First-principles data

[PET-OMat-S (machine-learned potential)] CdBeSeTe (P3m1) (remark: without LO-TO splitting): highest phonon wavenumber at q = 0 (without LO–TO splitting) = 490 cm⁻¹
[DFT (PBE)] beta1-ZnPd: mean atomic volume = 14.5 A^3/atom [observed: volume = 14.06 Å³/atom (diffraction)]
[DFT (PBEsol)] CuZn2O3 (P3m1): formation energy per atom = -1.13 eV per atom
[PET-OMat-S (machine-learned potential)] Fe2CoMnB4 (Pm): G_Hill = 149.8 GPa, E_VRH = 375.0 GPa